Calculations on zinc-blende AlAs in F-43m (+1.5% uniaxial strain along [111]) with LAK yield a volume per atom of 23.8 Å3/atom. Experiment gives unstrained AlAs (F-43m) a volume of 22.67 Å³/atom (diffraction). With r2SCAN, we obtain for Ti2CSn MAX phase in P63/mmc a volume per atom of 14.9 Å3/atom. Calculations on AlTi₃Ru₄ in Im-3m, No. 229 with r2SCAN yield a volume per atom of 14.1 Å3/atom. With PBEsol, we obtain for D022 vanadium trialuminide a volume per atom of 14.4 Å3/atom. With SCAN, we obtain for MgPb3Se4 in Pm-3m a volume per atom of 27.4 Å3/atom. With PET-OMAD-S (machine-learned potential), we obtain for GaAl2As3 in P3m1 a volume per atom of 22.9 Å3/atom. With GFN1-xTB (tight binding), we obtain for MoW₇ in Pm-3, No. 200 a volume per atom of 17.9 Å3/atom. With PBEsol, we obtain for zinc blende indium(III) phosphide (-1% (110) biaxial strain) a volume per atom of 25.1 Å3/atom. In the lab, unstrained InP (F-43m) shows a volume of 25.03 Å³/atom (diffraction). With LDA, we obtain for SrBaO₂ in P4/mmm, No. 123 a volume per atom of 18.5 Å3/atom. With MACE-MPA-0 (machine-learned potential), we obtain for sphalerite zinc(II) selenide (+2% (001) biaxial strain) a volume per atom of 24.1 Å3/atom. Experiment gives unstrained ZnSe (F-43m) a volume of 22.55 Å³/atom (diffraction). With PBEsol, we obtain for ScHfB₄ in Pmmm, No. 47 a volume per atom of 9.8 Å3/atom. Calculations on zinc blende cadmium selenide in F-43m, No. 216 with PBEsol yield a volume per atom of 28.2 Å3/atom. Experiment gives CdSe (P63mc) a volume of 28.05 Å³/atom (diffraction).